- Sr4N2FI (No. 166): HSE volume 22.9 Å³/atom
- C18H16N4O2 (No. 2), P = 6 GPa: DD-RSH-CAM theoretical band gap 3.10 eV
- FrRb2SbTe4 (I-42m): PET-MAD-S 1.6 (machine-learned potential) lowest optical phonon at the zone centre (negative if imaginary) 20.58 cm⁻¹
- Au2In2Bi (No. 156): HLE17 theoretical band gap 0.00 eV
- YAsO4 (No. 14): SevenNet-l3i5 (machine-learned potential) bulk modulus 160 GPa; vs expt.: YAsO4 (zircon, I41/amd): bulk modulus 142 GPa (powder, 300 K, high-pressure XRD)
- Mo2V2S3Te5 (No. 156): r²SCAN net moment 0.17 μB/atom
- Pu2InSi (No. 123): r²SCAN (remark: not the ground state) volume 23.8 Å³/atom
- In7GaP5Sb3 (No. 160): PET-MAD-S 1.6 (machine-learned potential) elastic constant C44 23.56 GPa, Poisson's ratio (Hill average) 0.294, Vickers hardness (empirical estimate) 4.025 GPa, longitudinal speed of sound in a polycrystal 4.222 km/s, transverse speed of sound in a polycrystal 2.280 km/s, elastic Debye temperature 248.9 K
- Rb2Se5 (No. 12): PET-MAD-S 1.6 (machine-learned potential) energy of formation -0.71 eV/atom
- Hf4ZrTiN4O6 (No. 8): GGA-PBEsol median energy of the optical transitions 6.523 eV
- YAuO2 (P63/mmc), +1% biaxial strain in the (0001) plane: GGA-PBEsol lowest optical phonon at the zone centre (negative if imaginary) 22.77 cm⁻¹, mean electronic relative permittivity 5.621, long-wavelength refractive index (mean over directions) 2.371, birefringence (extraordinary less ordinary index) -0.126
- K2CP2 (No. 12): HSE mean electron mass 1.10 m_e
- Tl2BiO5 (No. 15): MACE-MPA-0 (machine-learned potential) (remark: without LO-TO splitting) top optical phonon 483 cm-1
- MgInAlTe4 (No. 82): PET-OMAD-S (machine-learned potential) elastic constant C44 20.53 GPa, Poisson's ratio (Hill average) 0.216, longitudinal speed of sound in a polycrystal 2.845 km/s, transverse speed of sound in a polycrystal 1.713 km/s, elastic Debye temperature 176.3 K
- ordered ScTe0.75Se0.25 (No. 225): PET-MAD-S 1.6 (machine-learned potential) (remark: doubtful) bulk modulus 71 GPa
- TiTaMo5 (No. 42): BEEF-vdW volume 16.2 Å³/atom
- RhAl5Ir3 (No. 44): r²SCAN density of states within about 0.2 eV of the Fermi level 0.389 states/eV per atom
- SrO2 (Pa-3): GGA-PBEsol energy of formation -1.93 eV/atom; vs expt.: SrO2 (I4/mmm): formation enthalpy -153.6 kcal/mol (298 K)
- Na2CdBr4 (No. 65), -1.5% [001] uniaxial strain: HSE lattice constant a 8.594 Å, lattice constant b 11.99 Å, lattice constant c 4.066 Å, density 3.791 g/cm³, mean distance to the nearest neighbour 2.849 Å, shortest distance from Cd to its first shell of neighbours 2.801 Å
- Cu9Cd2Ge (No. 123): MACE-MPA-0 (machine-learned potential) volume 13.7 Å³/atom
- Ru3Co2 (No. 139), -2.4% [001] uniaxial strain: HSEsol theoretical band gap 0.00 eV
- Hf2Sn3S2Se8 (No. 156): r2SCAN+D3(BJ) volume 25.2 Å³/atom
- 2H-TaS2: RPA@r2SCAN energy relative to the Fmm2 structure -5.31 meV/atom
- K2Hf2O5 (No. 12): B3LYP onset of strong absorption (10 per μm) 7.136 eV, reflectance at 589 nm 6.882 %, refractive index at 589 nm 1.711, extinction coefficient at 589 nm 0.000, refractive index at 193 nm 2.049, extinction coefficient at 193 nm 0.021
- WTiMo2Te8 (No. 44), +2.4% [010] uniaxial strain: r2SCAN+rVV10 lattice constant a 3.574 Å, lattice constant b 28.74 Å, lattice constant c 6.229 Å, density 7.497 g/cm³, mean distance to the nearest neighbour 2.734 Å, shortest distance from Mo to its first shell of neighbours 2.731 Å
- GaLuO3 (No. 10): GGA-PBEsol (remark: doubtful) hole mass (harmonic mean over directions) 2.372 m_e
- Ba2Lu2O5 (No. 12): vdW-DF2 mean electron mass 0.42 m_e
- SnZnSeTe (R3m): HSE theoretical smallest direct gap 0.592 eV
- Zr3MoRu2Si3 (No. 38), -1% [001] uniaxial strain: PET-MAD-S 1.6 (machine-learned potential) volume 16.1 Å³/atom
- Mo2B (No. 140), at the lattice parameters of Mn2B: LDA density of states within about 0.2 eV of the Fermi level 0.452 states/eV per atom
- Zr2Ag5 (No. 139): AM05 reflectance at 589 nm 64.37 %, refractive index at 589 nm 2.378, extinction coefficient at 589 nm 3.910, refractive index at 193 nm 1.067, extinction coefficient at 193 nm 1.600
- Pd3Ta2S8 (No. 164): HSE06+D3(BJ) theoretical band gap 2.00 eV